DFT results

Au₂InSn₃ [P4̄m2, #115]
functional: MACE-MPA-0 (machine-learned potential)
polycrystalline shear modulus in the Voigt-Reuss-Hill approximation: 15.55 GPa
Young's modulus E in the Hill approximation: 43.22 GPa
elastic constant C11: 85.29 GPa
elastic constant C12: 59.76 GPa
elastic constant C13: 50.58 GPa
elastic constant C33: 93.42 GPa

Cu₃AsS₄ [P4̄3m, #215], +2% uniaxial strain along [110], other dimensions held
functional: DFT-LDA
calculated band-gap energy: 0.00 eV
observed: unstrained Cu3AsS4 (Pmn21): band gap = 1.24 eV

GaVO₄ [C2/m, #12]
functional: HSE
average distance from Ga to its 6 nearest neighbors: 1.976 Å

InGa₃Te₃Se [P3m1, #156], -1.5% biaxial strain in the (0001) plane
functional: HLE17
calculated lowest direct bandgap: 1.201 eV

YAg₂Ga₂ [I4/mmm, #139]
functional: HSE
average volume per atom: 19.8 Å³/atom

InPS3Se [P1]
functional: GGA-PBEsol
ΔEf: -0.36 eV/atom

KLuIn₂Br₆ [R3, #146]
functional: HSE
lowest optical phonon frequency at Γ (imaginary shown as negative): 34.55 cm⁻¹

Rh₃CuNi₄ [P4/mmm, #123]
functional: r²SCAN
mean density of states in a window of roughly ±0.2 eV centred on EF: 0.960 states/eV per atom
spin polarisation in the vicinity of the Fermi level: -52.76 %
maximum local spin moment: 0.976 μ_B

ScGaAlN₃ [Imm2, #44]
functional: WC
hole conductivity effective mass (directional harmonic mean): 0.507 m_0

CuAgIn2Se2Te2 [P1]
functional: r²SCAN
average volume per atom: 29.1 Å³/atom

MgGa₂SiN₄ [I4̄2m, #121]
functional: evGW0@r2SCAN
calculated lowest direct bandgap: 4.987 eV

Pd₂HgCu₃ [P4/mmm, #123]
functional: r²SCAN
remark: without LO-TO splitting
highest optical phonon frequency at Γ: 205 cm⁻¹

ScYAl₂N₄ [P2/m, #10]
functional: SCAN0
calculated band-gap energy: 2.79 eV

ZnHfO₃ [R3c, #161]
functional: r2SCAN+D3(BJ)-ATM
lowest optical phonon frequency at Γ (imaginary shown as negative): 84.58 cm⁻¹
average electronic part of the relative permittivity: 4.380
mean long-wavelength refractive index: 2.093
double refraction (ne − no): -0.032

Al₂B₃N₅ [R3m, #160]
functional: PET-OMat-S (machine-learned potential)
average volume per atom: 7.8 Å³/atom

Ni2Ga2Sn [P-3m1], -1.5% biaxial strain in the (0001) plane
functional: HSE
mean density of states in a window of roughly ±0.2 eV centred on EF: 0.185 states/eV per atom
avg. in-plane stress (+ = tension): -3.596 GPa

ZrAuCu [P6̄m2, #187]
functional: GGA-PBEsol
lowest optical phonon frequency at Γ (imaginary shown as negative): 92.58 cm⁻¹
ab-plane electron-phonon resistivity at 300 K: 26.89 micro-ohm cm
300 K lattice-scattering resistivity along c: 17.08 micro-ohm cm
electron-phonon interaction constant lambda: 0.485
mean free path of electrons at 300 K: 5.261 nm

Rb4AuI3 [Cmmm], at 6 GPa
functional: r²SCAN
remark: without LO-TO splitting
highest optical phonon frequency at Γ: 152 cm⁻¹

VPd2Ag [P4/mmm]
functional: r2SCAN+rVV10
mean density of states in a window of roughly ±0.2 eV centred on EF: 0.891 states/eV per atom
Fermi-surface average of vF: 3.524 10⁵ m/s

RbTaF3 [Pm-3m], -2.25% biaxial strain in the (001) plane
functional: GGA-PBEsol
average volume per atom: 15.4 Å³/atom

CaCuTeF [P4/nmm, #129], +1.5% biaxial strain in the (001) plane
functional: SevenNet-0 (machine-learned potential)
energy difference ΔE with respect to the unstrained lattice: 2.042 meV/atom
avg. in-plane stress (+ = tension): 1.087 GPa

MnFe2Ge3 [Cmmm]
functional: HSE
magnetization M: 1.42 Bohr magnetons per atom

CsRbCu₄V₂S₈ [Pm, #6]
functional: optB88-vdW
remark: doubtful: it includes the strain energy of another functional's geometry
ΔEf: -1.00 eV/atom

InTaO₄ [Cmmm, #65], +4.5% biaxial strain in the (001) plane
functional: r²SCAN
average volume per atom: 13.3 Å³/atom
observed: unstrained InTaO4 (P2/c): volume = 11.98 Å³/atom (diffraction)